Computed values

* ZnSnSi2O7 [C2]: GGA-PBE atomic volume 11.7 Å^3/atom
* rhombohedral Zn3Mg4O7 [R3m]: vdW-DF2 calculated lowest direct bandgap 2.474 eV
* monoclinic SnGe7Te8 [Cm]: rVV10 mh* (harmonic average over directions) 1.647 mₑ
* cubic perovskite yttrium orthoaluminate: r²SCAN calculated band gap 3.42 eV
* rhombohedral Bi8Te9 [R-3m], +0.75% strain applied along the [11-20] axis: PBE+D3(BJ) E_strained − E_unstrained 0.268 meV per atom, σ (uniaxial, tension positive) 0.340 GPa
* trigonal Nb2SrPb3O9 [P-3m1]: GGA-PBEsol me* 0.50 mₑ
* orthorhombic WZrCo2O8 [Amm2]: GGA-PBE (remark: not the ground state) net magnetic moment μ 0.67 μB/atom
* Ba2NbTiO6 [P4/mmm], -1% biaxial strain in the (110) plane: GGA-PBEsol atomic volume 13.0 Å^3/atom
* orthorhombic zinc metasilicate [Ibam], (001) plane strained biaxially by -0.75%: PET-OMAD-S (machine-learned potential) atomic volume 13.7 Å^3/atom [lab value: unstrained ZnSiO3 (C2/c): volume 11.05 Å³/atom (diffraction)]
* trigonal Zn7MgS8 [P3m1], (0001) plane strained biaxially by +1%: MACE-MPA-0 (machine-learned potential) E_strained − E_unstrained 1.718 meV per atom, mean in-plane normal stress in the tension-positive convention 1.316 GPa
* rhombohedral Ge2BiSbTe5 [R3m]: MACE-MPA-0 (machine-learned potential) (remark: doubtful: it includes the strain energy of another functional's geometry) formation energy from the elements -0.16 eV per atom
* AuGa2 [Fm-3m]: GGA-PBEsol mean NN distance 2.634 Å, unit-cell edge length a 6.083 Å, average Ga-site bond length (4 nearest neighbors) 2.634 Å [lab value: a = 6.095 Å (cubic)]
* orthorhombic Al4PAs3 [Pmm2], (001) plane strained biaxially by +2.25%: GFN1-xTB (tight binding) E_strained − E_unstrained 5.324 meV per atom, mean in-plane normal stress in the tension-positive convention 1.697 GPa
* CuAu-I ordered GaInAs2 [P-4m2]: GGA-PBEsol (remark: without LO-TO splitting) maximum zone-center phonon frequency (no LO-TO splitting) 237 cm⁻¹
* monoclinic AlSc2LaN4 [P2/m]: r²SCAN bulk modulus K 171 GPa
* BiTaC2 [P63mc], on the lattice of BiVC2: r²SCAN+D3(BJ) mh* (harmonic average over directions) 0.359 mₑ
* MoWS2Te2, atomically thin sheet, biaxially strained in plane by +1.2%: r²SCAN E_strained − E_unstrained 3.545 meV per atom, mean in-plane 2D stress (positive = tensile) 1.506 N/m
* rhombohedral BiAlO3 [R3c]: HSE06+D3(BJ) calculated band gap 4.17 eV
* rhombohedral PbEuSeTe [R3m], (0001) plane strained biaxially by +1.5%: GGA-PBEsol atomic volume 31.1 Å^3/atom
* CdZn5SeTe5 [P3m1], +1.6% biaxial strain in the (11-20) plane: PET-OMAD-S (machine-learned potential) atomic volume 28.6 Å^3/atom
* monoclinic ZrHf2Se3Te3 [Cm], +1% strain applied along the [010] axis: PBE+D3(BJ) atomic volume 26.9 Å^3/atom
* trigonal PdCo2 [P-3m1], -0.75% strain applied along the [0001] axis: MEAM (force field) atomic volume 12.4 Å^3/atom
* monoclinic SnVS4 [P2/m]: PBE+D3(BJ) shortest V–neighbor distance in the first coordination shell 2.371 Å, longest V–neighbour distance in the first coordination sphere 2.398 Å
* BiSbTe3, atomically thin sheet, biaxially strained in plane by +1.6%: PBEsol+D3 E_vac − E_CBM 4.56 eV